MnGeN2 (Pna21): theory against experiment

Density
- calculated, HSE06: 5.41 g/cm³
- calculated, r²SCAN: 5.46 g/cm³
- calculated, PBEsol: 5.63 g/cm³
- calculated, r²SCAN+rVV10: 5.5 g/cm³
- calculated, derived from the RPA on the volume (on r²SCAN's orbitals): 5.37 g/cm³
- calculated, r²SCANh: 5.45 g/cm³
- lab: 5.388 g/cm³ (MgGeN2 type, orthorhombic, calculated from unit cell)
- lab: 5.15 g/cm³ (MgGeN2 type, orthorhombic, hydrostatic displacement in CCl4)

Néel temperature
- calculated, r²SCAN: 483 K
- lab: 175 °C, or 448 K (approximate)

Band gap
- calculated, r²SCANh: 2.58 eV
- calculated, PBEsol: 0.93 eV
- calculated, HSE06: 2.81 eV
- calculated, r²SCAN+rVV10: 1.61 eV
- calculated, r²SCAN: 1.63 eV
- lab: 2.5 eV (powder, diffuse reflectance)